Computed values

bismuth phosphate (Cmcm, orthorhombic), +2.25% (010) biaxial strain
functional: HSE06@PBE
computed E$_g$^dir: 5.548 eV

germanium carbide (Imm2, orthorhombic)
functional: r2SCAN+D3(BJ)
unit-cell parameter a: 3.226 Å
cell length c: 5.612 Å
density: 4.635 g/cm³
average distance from each atom to its closest neighbor: 1.753 Å
minimum distance from Ge to any other atom: 1.868 Å

BiSb3Se2Te4, sheet
functional: r2SCAN+rVV10
ionization potential: 5.13 eV

NaAgLi$_2$H$_8$N$_4$ (C2, monoclinic), +2.4% [001] uniaxial strain
functional: HSE06@PBE
computed E$_g$^dir: 4.115 eV

Ag4PdNiSn2 (P-4m2), +1.5% shear strain between [001] and [110]
functional: DFT (PBEsol)
remark: doubtful
total DOS at the Fermi energy: 0.428 states/eV per atom

HgPbSTe (R3m, rhombohedral)
functional: r2SCAN meta-GGA
V/N: 32.6 Å³/atom

ZrSi$_2$N$_4$ (Pm, monoclinic), -3.6% uniaxial deformation along [010], cell otherwise fixed
functional: GFN1-xTB (tight binding)
computed E$_g$^dir: 1.085 eV

magnesium iodide, freestanding sheet, -0.8% in-plane uniaxial strain perpendicular to the shortest lattice vector
functional: vdW-DF-cx
E$_{strain}$: 0.285 meV per atom
uniaxial membrane stress (negative in compression): -0.231 N/m

Co$_2$Ni$_2$SiGe (P-6m2, hexagonal), at p = 8 GPa
functional: DFT (PBE)
computed band gap: 0.00 eV

Ti$_2$S$_3$Se (P3m1, trigonal)
functional: DFT-LDA
remark: doubtful
D(E) averaged from about 0.2 eV below to about 0.2 eV above E$_F$: 0.219 states/eV per atom

CsCl-type ScPt
functional: WC
D(E) averaged from about 0.2 eV below to about 0.2 eV above E$_F$: 0.629 states/eV per atom
average band velocity magnitude at E$_F$: 6.877 10⁵ m/s

δ-AuSn (P63/mmc)
functional: DFT (PBE)
D(E) averaged from about 0.2 eV below to about 0.2 eV above E$_F$: 0.317 states/eV per atom
average band velocity magnitude at E$_F$: 11.41 10⁵ m/s

cadmium oxide (Cmcm, orthorhombic), in the unit cell of HgO
functional: PBE+D3
computed band gap: 0.00 eV
experiment: unstrained CdO (phase not stated): band gap = 0.84 eV (low-temperature data where available)

Rb$_2$KInF$_6$ (Fm-3m, cubic)
functional: HSEsol
computed band gap: 7.40 eV

gold
functional: r2SCAN meta-GGA
V/N: 17.6 Å³/atom
experiment: volume = 16.96 Å³/atom (diffraction)

HfTiSe$_4$ (Cmmm, orthorhombic), +4.5% [100] uniaxial strain
functional: DFT-LDA
D(E) averaged from about 0.2 eV below to about 0.2 eV above E$_F$: 0.149 states/eV per atom
E$_{strain}$: 21.45 meV per atom
applied uniaxial stress (σ > 0 for tension): 6.324 GPa

SnReSe$_4$ (P2/m, monoclinic)
functional: rSCAN
net magnetization: 0.23 μ_B/atom

SnSiO$_4$ (P2$_1$/c, monoclinic), -1.2% (001) biaxial strain
functional: r2SCAN meta-GGA
harmonic average of the effective mass of holes over crystal directions: 1.423 m0
E$_{strain}$: 4.382 meV per atom
⟨σ$_∥$⟩ (tension positive): -5.610 GPa

YNiSi (Pnma, orthorhombic)
functional: DFT (PBE)
net magnetization: 0.00 μ_B/atom

Ta$_3$Nb$_3$C$_2$P$_4$ (P-3m1, trigonal)
functional: DFT (PBEsol)
density: 9.445 g/cm³
average distance from each atom to its closest neighbor: 2.382 Å
unit-cell parameter a: 3.271 Å
cell length c: 18.39 Å
average distance from the P site to its 6 nearest neighbors: 2.550 Å

Si$_2$C$_3$ (I-4m2, tetragonal), under +1.8% shear between [110] and [001]
functional: GFN1-xTB (tight binding)
E$_{strain}$: 2.005 meV per atom
shearing stress: 3.556 GPa

GaScAl$_2$O$_6$ (R3, rhombohedral), -1% (0001) biaxial strain
functional: PET-MAD-S 1.6 (machine-learned potential)
E$_{strain}$: 3.034 meV per atom
⟨σ$_∥$⟩ (tension positive): -5.220 GPa

ZnGaAlSe$_4$ (I-4, tetragonal)
functional: r2SCAN meta-GGA
lowest q = 0 optical phonon frequency ν$_{opt}$ (minus sign if imaginary): 82.85 cm⁻¹
average high-frequency dielectric constant: 6.147
static refractive index n(0) averaged over directions: 2.479
n$_e$ − n$_o$: 0.031

SnGeSi$_2$O$_8$ (P1, triclinic), +1% (001) biaxial strain
functional: DFT-LDA
CBM effective mass: 0.56 m0

GeBiSbTe4, 2D sheet, +1% in-plane biaxial strain
functional: WC
remark: doubtful
ionization potential: 4.74 eV

GaAlAs$_2$ (Cm, monoclinic), +2% (001) biaxial strain
functional: r2SCAN meta-GGA
CBM effective mass: 0.11 m0

TiSiO4 (Cmmm), -1.5% biaxial strain in the (010) plane
functional: DFT (PBEsol)
E$_{strain}$: 10.81 meV per atom
⟨σ$_∥$⟩ (tension positive): -12.52 GPa

tantalum diboride (P6$_3$/mmc, hexagonal)
functional: DFT (PBEsol)
arithmetic mean of the Voigt and Reuss shear moduli: 243.8 GPa
VRH Young's modulus: 574.3 GPa
single-crystal elastic constant C11: 583.6 GPa
single-crystal elastic constant C12: 130.2 GPa
single-crystal elastic constant C13: 147.1 GPa
single-crystal elastic constant C33: 664.5 GPa
experiment: TaB2 (P6/mmm): shear modulus = 228 GPa (powder), Young's modulus = 551 GPa

In$_3$GaAs$_4$ (Amm2, orthorhombic)
functional: DFT (PBEsol)
unit-cell parameter a: 4.228 Å
cell length b: 8.467 Å
cell length c: 11.97 Å
density: 5.531 g/cm³
average distance from each atom to its closest neighbor: 2.547 Å

SnZnO$_2$ (P3m1, trigonal)
functional: PBE+D3(BJ)
lowest q = 0 optical phonon frequency ν$_{opt}$ (minus sign if imaginary): 52.41 cm⁻¹

Fe$_2$OSe (P4/mmm, tetragonal)
functional: DFT (PBEsol)
remark: not the ground state
D(E) averaged from about 0.2 eV below to about 0.2 eV above E$_F$: 1.152 states/eV per atom
average band velocity magnitude at E$_F$: 2.604 10⁵ m/s
spin polarisation in the vicinity of the Fermi level: -52.31 %
maximum site-projected spin moment: 2.763 μB

MnCoPtNi (Pmmm, orthorhombic), -1.5% (100) biaxial strain
functional: WC
net magnetization: 1.08 μ_B/atom